First-principles data

[DFT (r2SCAN)] tetragonal Sr₂Au (space group I4/mcm, #140): lattice parameter along the a axis = 7.657 Å, unit-cell edge length c = 7.353 Å
[DFT (r2SCAN)] PdNi2Sn (space group P4/mmm), Zn substituting for Pd, 1 in 8: lattice parameter along the a axis = 3.866 Å, unit-cell edge length c = 3.671 Å, average distance from the impurity site to the 12 nearest atoms = 2.659 Å, ΔV_atom/V_atom = -0.255 %
[DFT (r2SCAN)] trigonal InAlBP₃ (space group P3m1, #156): lattice parameter along the a axis = 3.750 Å, unit-cell edge length c = 9.462 Å
[DFT (r2SCAN)] Cs2AgInCl6 (space group I4/mmm), Se substituting for Cl, 1 in 18: lattice parameter along the a axis = 7.472 Å, unit-cell edge length c = 10.51 Å, average distance from the impurity site to the 2 nearest atoms = 2.636 Å, ΔV_atom/V_atom = 0.846 %
[DFT (r2SCAN)] Cu2Sb-type MnAlGe (space group P4/nmm), Fe substituting for Al, 1 in 8: lattice parameter along the a axis = 3.839 Å, unit-cell edge length c = 6.004 Å, average distance from the impurity site to the 9 nearest atoms = 2.635 Å, ΔV_atom/V_atom = -0.585 %
[DFT (r2SCAN)] Y2Pt5Si2 (space group P4/mmm), Ca substituting for Y (12-fold site), 1 in 8: lattice parameter along the a axis = 4.143 Å, unit-cell edge length c = 8.968 Å, average distance from the impurity site to the 12 nearest atoms = 2.953 Å, ΔV_atom/V_atom = -0.182 %
[DFT (r2SCAN)] AuCuSi (space group F-43m): lattice parameter along the a axis = 5.746 Å
[DFT (r2SCAN)] orthorhombic Zr₂TiO₄ (space group Fmmm, #69): lattice parameter along the a axis = 6.177 Å, b-axis length = 6.207 Å, unit-cell edge length c = 8.580 Å, theoretical density = 5.943 g cm⁻³, mean nearest-neighbor separation = 2.158 Å, average distance between Ti and its 6 nearest neighbours = 2.184 Å
[DFT (PBEsol)] titanium monoselenide, (11-20) film, thickness ≈ 8 Å: lattice parameter along the a axis = 5.815 Å, b-axis length = 6.755 Å, mean nearest-neighbor separation = 2.488 Å, thickness excluding van der Waals radii = 7.078 Å
[DFT (r2SCAN)] rhombohedral tellurium trioxide (space group R-3c, #167), point defect Y(Te), 1 out of 8: lattice parameter along the a axis = 4.962 Å, unit-cell edge length c = 13.51 Å, average distance from the impurity site to the 6 nearest atoms = 2.196 Å, ΔV_atom/V_atom = 4.019 %
[DFT (r2SCAN)] trigonal SrBi₂O₆ (space group P-31m, #162), point defect Hf(Bi), 1 out of 6: lattice parameter along the a axis = 5.583 Å, unit-cell edge length c = 5.308 Å, ΔV_atom/V_atom = -0.655 %
[DFT (r2SCAN)] monoclinic Mg₂Zn₄S₃Se₃ (space group Pm, #6), point defect Cl(Se) (site 3 of 3), 1 out of 6: lattice parameter along the a axis = 6.964 Å, b-axis length = 3.999 Å, unit-cell edge length c = 9.704 Å, average distance from the impurity site to the 4 nearest atoms = 2.615 Å, ΔV_atom/V_atom = 1.479 %
[r2SCAN+rVV10] trigonal Ge₄MgSb₁₅Te₂₈ (space group P3m1, #156): lattice parameter along the a axis = 8.496 Å, unit-cell edge length c = 24.00 Å
[DFT (r2SCAN)] PtCuTe4 (space group P2/m), Co substituting for Cu, 1 in 8: lattice parameter along the a axis = 5.316 Å, b-axis length = 3.995 Å, unit-cell edge length c = 7.044 Å, average distance from the impurity site to the 6 nearest atoms = 2.573 Å, ΔV_atom/V_atom = -1.110 %
[DFT (r2SCAN)] tetragonal MnPt₅P (space group P4/mmm, #123): lattice parameter along the a axis = 3.909 Å, unit-cell edge length c = 6.935 Å [experiment: a = 3.897, c = 6.932 Å (single crystal, 300 K, single-crystal XRD)]
[DFT (r2SCAN)] trigonal Pt₂Al₃ (space group P-3m1, #164), point defect Zn(Pt), 1 out of 18: lattice parameter along the a axis = 4.226 Å, unit-cell edge length c = 5.167 Å, average distance from the impurity site to the 11 nearest atoms = 2.731 Å, ΔV_atom/V_atom = 0.273 %
[hybrid DFT (HSE06)] rhombohedral NaHgF₃ (space group R3c, #161): lattice parameter along the a axis = 5.861 Å, unit-cell edge length c = 15.32 Å, theoretical density = 6.135 g cm⁻³, mean nearest-neighbor separation = 2.261 Å, closest atom–atom distance = 2.256 Å
[DFT (r2SCAN)] trigonal vanadium disilicide (space group P3₂12, #153): lattice parameter along the a axis = 4.530 Å, unit-cell edge length c = 6.325 Å
[DFT (r2SCAN)] sulvanite-type Cu3VTe4 (space group P-43m), Pt substituting for Cu, 1 in 12: lattice parameter along the a axis = 5.915 Å, average distance from the impurity site to the 4 nearest atoms = 2.611 Å, ΔV_atom/V_atom = 0.469 %
[DFT (PBEsol)] CaBi₂F₈, (100) film, roughly 8 angstroms thick, using the ordered phase's crystallographic axes: lattice parameter along the a axis = 5.572 Å, b-axis length = 11.09 Å, mean nearest-neighbor separation = 2.201 Å, thickness excluding van der Waals radii = 8.094 Å
[DFT (PBEsol)] rhombohedral Tl₂HgGeBr₆ (space group R3, #146): lattice parameter along the a axis = 7.640 Å, unit-cell edge length c = 18.85 Å
[DFT (r2SCAN)] monoclinic K₂RuO₂F₄ (space group C2/m, #12), point defect Cl(O), 1 out of 8: lattice parameter along the a axis = 9.931 Å, b-axis length = 5.913 Å, unit-cell edge length c = 4.697 Å, d_avg (doped site to nearest atom) = 2.376 Å, ΔV_atom/V_atom = 5.100 %
[DFT (r2SCAN)] trigonal Sr₂Ni₄GeSi (space group P-3m1, #164): lattice parameter along the a axis = 4.053 Å, unit-cell edge length c = 10.49 Å, theoretical density = 5.682 g cm⁻³, mean nearest-neighbor separation = 2.508 Å, closest atom–atom distance = 2.364 Å
[DFT (r2SCAN)] sillimanite (Al₂SiO₅) (space group Pnma, #62): lattice parameter along the a axis = 7.680 Å, b-axis length = 5.767 Å, unit-cell edge length c = 7.499 Å [experiment: a = 7.49 Å (sillimanite, approximate, on the paper's own axes)]